* GaAlO3 [R3c]: r2SCAN meta-GGA (remark: without LO-TO splitting) maximum zone-center phonon frequency (no LO-TO splitting) 729 cm-1
* SnZrO3 [R3m], (0001) in-plane biaxial strain of +0.5%: DFT (PBEsol) (remark: without LO-TO splitting) maximum zone-center phonon frequency (no LO-TO splitting) 574 cm-1
* Al5P2As3 [R3m]: DFT (PBE) (remark: without LO-TO splitting) maximum zone-center phonon frequency (no LO-TO splitting) 441 cm-1
* GeSi3 [C2], (001) in-plane biaxial strain of -3%: Tersoff (force field) (remark: without LO-TO splitting) maximum zone-center phonon frequency (no LO-TO splitting) 593 cm-1 [experiment: Si0.75Ge0.25 (diamond-type random alloy, Fd-3m): highest zone-centre phonon = 502 cm⁻¹ (film, 300 K, Raman scattering)]